r2SCAN gives hexagonal WMo3Ru4 (P-6m2, #187) an average volume per atom of 15 Å³ per atom.
PBEsol predicts that hexagonal Ti4CuAlN2 (P-6m2, #187) has a lowest optical phonon frequency at Γ (imaginary shown as negative) of 75.07 cm-1, a phonon-limited basal-plane resistivity at 300 K of 42.46 μΩ·cm, a ρc (phonon-limited, 300 K) of 75.91 μΩ·cm, a λep of 0.503 and a conduction-electron mean free path at 300 K of 3.728 nm.
r2SCAN gives ScRhIr2 (P4/mmm) a density of states within about 0.2 eV of the Fermi energy of 0.909 states/eV per atom and an average electron speed at the Fermi level of 4.301 10⁵ m/s.
HSE06 gives tetragonal AgFeO2 (I-42d, #122) a calculated bandgap energy of 2.1 eV. In the lab, AgFeO2 (3-layer polytype, R-3m) shows an optical gap of 1.82 eV (powder, diffuse reflectance).
r2SCAN predicts that rhombohedral K2MgC2O6 (R-3m, #166) has a lowest optical phonon frequency at Γ (imaginary shown as negative) of 83.60 cm-1.
r2SCAN gives Nb2Pd3 (Immm) (+3% uniaxial strain along [010], other dimensions held) a calculated bandgap energy of 0.0 eV.
r2SCAN+D3(BJ)-ATM predicts that monoclinic Mg4CdZnO6 (C2/m, #12) has a ΔEf of -2.4 eV atom⁻¹.
PBEsol predicts that tetragonal AlBAs2 (P-4m2, #115) (ε_biax = -0.75% in the (001) plane) has a lowest optical phonon frequency at Γ (imaginary shown as negative) of 68.84 cm-1.
r2SCAN predicts that cubic Cd2Y (Fd-3m, #227) (with the lattice vectors of Mg2Y) has a density of states within about 0.2 eV of the Fermi energy of 0.869 states/eV per atom, a ħω_p (directional average) of 4.133 eV and a direction-averaged ρλ of 13.82 10⁻¹⁶ Ω m².
PBEsol predicts that tetragonal V2W2CN (I-4m2, #119) has a ΔEf of -0.5 eV atom⁻¹.
optB88-vdW gives MgCu2SiS4 (I-42m) a hole effective mass (harmonic mean over directions) of 0.677 m_e.
LDA gives monoclinic Sb4Te4SeS (P2/m, #10) a lowest optical phonon frequency at Γ (imaginary shown as negative) of 48.32 cm-1.
PBEsol predicts that tetragonal Ag2SeI4 (I4/m, #87) (with the lattice vectors of Ag2TeI4) has a calculated minimum direct energy gap of 1.365 eV.
HSE06 predicts that Mo2WB6 (R-3m) has a Debye temperature ΘD from the average sound velocity of 664.0 K.
r2SCAN gives rhombohedral Al2O3 (R-3, #148) a C33 of 369.7 GPa, a C44 of 103.6 GPa, a polycrystalline Poisson's ratio ν (Hill average) of 0.225, a longitudinal sound velocity vl (polycrystalline) of 10.30 km s⁻¹, a transverse elastic wave velocity in the polycrystal of 6.139 km s⁻¹ and a Debye temperature ΘD from the average sound velocity of 976.0 K. When Al2O3 (R-3c) is measured, the longitudinal speed of sound is 10.7 km/s (ceramic, hot-pressed, density 3.92 g/cm3, ultrasonic velocity). When Al2O3 (phase not stated) is measured, the Poisson's ratio is 0.26 (298 K, approximate value), the transverse speed of sound is 6.373 km/s (polycrystal, 298 K, ultrasonic) and the Debye temperature is 923 K (approximate).
r2SCAN predicts that MgAgAs-type LuNiSb (at 8 gigapascals) has an average volume per atom of 19 Å³ per atom. Experimentally, LuNiSb (F-43m) at ambient pressure has a volume of 20.04 Å³/atom (diffraction).